| Formula | Symmetry | Case | Functional | Average volume per atom [Å3/atom] | measured |
|---|---|---|---|---|---|
| Cu2Ga2MgSr | P-3m1, trigonal | - | PBEsol | 19.1 | - |
| Pb2Zn2STe2Se | Pm | - | PBEsol | 27.9 | - |
| hexagonal GaInO3 | P63/mmc, hexagonal | uniaxial strain ∥ [11-20]: -1.5% | r2SCAN | 11.4 | unstrained GaInO3 (P63/mmc): volume = 11.42 Å³/atom (diffraction) |
| C2CsCu | P42/mmc, tetragonal | uniaxial strain ∥ [110]: -0.75% | r2SCAN | 28.0 | - |
| AuPtTi | I4mm, tetragonal | - | PBEsol | 15.8 | - |
| Mg2Si2Sr | I4/mmm, tetragonal | - | vdW-DF | 23.5 | - |
| Sr2Au2ZnSi5 | Amm2 | - | LDA | 18.9 | - |
| boron antimonide | R-3m, rhombohedral | - | PET-OMat-S (machine-learned potential) | 18.8 | - |